Computed values

rhombohedral Sb (space group R-3m) (+2.4% biaxial strain in the (0001) plane) was studied in DFT-LDA (remark: doubtful: the k-mesh, or the interpolation on it, may be too coarse), where its DOS within ~0.2 eV of E<sub>F</sub> equals 0.090 states/eV per atom.

Within DFT (PBEsol), L12 FePd<sub>3</sub> (space group Pm-3m, #221) (+2.4% biaxial strain in the (001) plane) is found to have a DOS within ~0.2 eV of E<sub>F</sub> of 0.867 states/eV per atom, an average band velocity magnitude at E<sub>F</sub> of 3.051 10⁵ m/s, a spin polarization around the Fermi energy of -43.81 % and a maximum spin magnetic moment on a single atom of 3.247 μB. When unstrained FePd3 (Cu3Au (L1_2) type, ordered, Pm-3m) is measured, the ordered moment is 3 μB (for Fe, extrapolated to 0 K, neutron diffraction and magnetization).

Within DFT (PBE), Ti4MoN5 (space group R-3m) (-1% biaxial strain in the (0001) plane) (remark: doubtful) is found to have a DOS within ~0.2 eV of E<sub>F</sub> of 0.405 states/eV per atom and a strain energy per atom of 3.316 meV atom⁻¹.

Co (space group Fm-3m) was studied in DFT (PBE), where its DOS within ~0.2 eV of E<sub>F</sub> equals 1.191 states/eV per atom, its average band velocity magnitude at E<sub>F</sub> equals 3.698 10⁵ m/s, its spin polarization around the Fermi energy equals -74.44 %, its VRH shear modulus G equals 100.8 GPa, its VRH Young's modulus equals 261.1 GPa and its elastic constant C<sub>11</sub> equals 290.4 GPa. Experiment gives it a Young's modulus of 199.7 GPa (β (fcc), 298 K) and a C11 of 225 GPa (298 K). Experiment gives Co (P63/mmc) a shear modulus of 76.5 GPa.

Within DFT (PBE), AlB<sub>4</sub>N<sub>4</sub>P (space group R3m, #160) is found to have a DOS within ~0.2 eV of E<sub>F</sub> of 0.035 states/eV per atom.

Within DFT-LDA, A15 PbV<sub>3</sub> (+0.8% uniaxial strain along [111]) is found to have a DOS within ~0.2 eV of E<sub>F</sub> of 1.323 states/eV per atom, a strain energy per atom of 0.113 meV atom⁻¹ and a uniaxial stress (tension positive) of 0.408 GPa.

Within DFT (r2SCAN), Ta4VC5 (space group C2/m) (at 9 GPa) is found to have a DOS within ~0.2 eV of E<sub>F</sub> of 0.326 states/eV per atom.

Within DFT (r2SCAN), LaO<sub>3</sub>V (space group Pm-3m, #221) is found to have a DOS within ~0.2 eV of E<sub>F</sub> of 0.554 states/eV per atom.

LiNaO<sub>4</sub> (space group P2/m, #10) was studied in PBE+D3(BJ) (remark: doubtful: the average over energy may be far from the value at the Fermi level itself, and can even change the other way), where its DOS within ~0.2 eV of E<sub>F</sub> equals 0.915 states/eV per atom.

Within DFT (PBE), Bi2O2Te (space group I4/mmm) is found to have a DOS within ~0.2 eV of E<sub>F</sub> of 0.069 states/eV per atom.

Within DFT (PBE), Co<sub>3</sub>Fe (space group Pm-3m, #221) (on the lattice of Pt3Fe) (remark: doubtful: the average over energy may be far from the value at the Fermi level itself, and can even change the other way) is found to have a DOS within ~0.2 eV of E<sub>F</sub> of 1.280 states/eV per atom.

Within PBE+D3(BJ), AgAu<sub>2</sub>Bi (space group F-43m, #216) is found to have a DOS within ~0.2 eV of E<sub>F</sub> of 0.393 states/eV per atom and an average band velocity magnitude at E<sub>F</sub> of 10.06 10⁵ m/s.

Within DFT-LDA, CMoNbSi (space group P3m1, #156) is found to have a DOS within ~0.2 eV of E<sub>F</sub> of 0.699 states/eV per atom and an average band velocity magnitude at E<sub>F</sub> of 2.765 10⁵ m/s.

rock-salt SbSn was studied in SCAN, where its DOS within ~0.2 eV of E<sub>F</sub> equals 0.456 states/eV per atom and its average band velocity magnitude at E<sub>F</sub> equals 13.72 10⁵ m/s.

TiVO4 (space group Cmmm) was studied in DFT (PBE), where its DOS within ~0.2 eV of E<sub>F</sub> equals 0.465 states/eV per atom, its spin polarization around the Fermi energy equals 99.73 % and its maximum spin magnetic moment on a single atom equals 0.913 μB.

Within LAK, HfNbSi<sub>4</sub>Zr<sub>2</sub> (space group Pmm2, #25) is found to have a DOS within ~0.2 eV of E<sub>F</sub> of 0.434 states/eV per atom.

Within rSCAN, PSnTi<sub>2</sub> (space group P6<sub>3</sub>/mmc, #194) (on the lattice of Ti2BSn) is found to have a DOS within ~0.2 eV of E<sub>F</sub> of 0.620 states/eV per atom.

Within DFT-LDA, AlCuNb<sub>2</sub> (space group Pmmm, #47) is found to have a DOS within ~0.2 eV of E<sub>F</sub> of 0.648 states/eV per atom and an average band velocity magnitude at E<sub>F</sub> of 3.895 10⁵ m/s.

Within DFT (PBEsol), BaHfGe2Cl (space group Cc) is found to have a DOS within ~0.2 eV of E<sub>F</sub> of 0.406 states/eV per atom.

Within DFT (PBE), Ge<sub>2</sub>PdPt (space group Pmn2<sub>1</sub>, #31) (on the lattice of PdNiGe2) is found to have a DOS within ~0.2 eV of E<sub>F</sub> of 0.282 states/eV per atom.

Within LAK, LiFeH4 (space group Cmmm) is found to have a DOS within ~0.2 eV of E<sub>F</sub> of 0.375 states/eV per atom, a spin polarization around the Fermi energy of -86.34 % and a maximum spin magnetic moment on a single atom of 2.133 μB.

Within AM05, BiGaO<sub>2</sub>Te (space group I4mm, #107) is found to have a DOS within ~0.2 eV of E<sub>F</sub> of 0.189 states/eV per atom.

Within vdW-DF2, GePdPt<sub>3</sub>Si<sub>3</sub> (space group Pm, #6) (+3% biaxial strain in the (100) plane) is found to have a DOS within ~0.2 eV of E<sub>F</sub> of 0.367 states/eV per atom and an average in-plane stress (σ<sub>xx</sub> + σ<sub>yy</sub>)/2 (tensile > 0) of 3.775 GPa.

Fe<sub>2</sub>InP (space group P2<sub>1</sub>, #4) (-2.4% biaxial strain in the (100) plane, other dimensions held) was studied in DFT (PBEsol), where its DOS within ~0.2 eV of E<sub>F</sub> equals 0.677 states/eV per atom, its spin polarization around the Fermi energy equals -66.01 %, its maximum spin magnetic moment on a single atom equals 1.345 μB and its average in-plane stress (σ<sub>xx</sub> + σ<sub>yy</sub>)/2 (tensile > 0) equals -7.657 GPa.